Simulation summary

Crystal	Space group	System	Theory	Remark	Result	measured
Ca2ZnAsN	P4/mmm	(211) surface	r2SCAN+rVV10	-	work function Φ 3.05 eV	-
LaMo₂O₆	P3̄1m	-	r2SCAN meta-GGA	the magnetic order is undecided	maximum on-site magnetic moment 0.88 Bohr magnetons; saturation magnetization 0.28 T; absolute value of the spin polarization at E_F 100 %; energetic preference for ferromagnetism over the lowest-lying alternative ordering 3 meV per magnetic atom	-
TbIBr₂	C2/m	-	r2SCAN, averaged at 300 K, over all directions	-	⟨m_h*⟩ 1.45 m₀	-
Sc₂Te₃	Fddd	interstitial Al atom (Alᵢ)	the study of a defect (r2SCAN+rVV10, against HSE06's band edges)	-	E_f(defect) at E_F = (E_V + E_C)/2 for the most favorable chemical potentials 0.93 eV; midgap interstitial formation energy E_form relative to the elemental phase 0.93 eV	-
MgB₄	Pnma	-	r2SCAN meta-GGA	-	V/N 8.9 A^3/atom	volume = 9.04 Å³/atom (diffraction)
TiNb₃C₄	Cmmm	-	r2SCAN meta-GGA	-	shear modulus 213 GPa; Young modulus 517 GPa	-
cubic spinel ZnGa₂O₄	-	-	r2SCAN+rVV10	-	volumetric mass density 6.23 g cm⁻³; ΔE vs. competing phases -61 meV/atom; crystal binding energy relative to isolated atoms 4.81 eV atom⁻¹	density = 6.15 g/cm³
SrRh2Ga3	P6/mmm	-	r2SCAN meta-GGA	-	formation enthalpy -0.63 eV atom⁻¹	-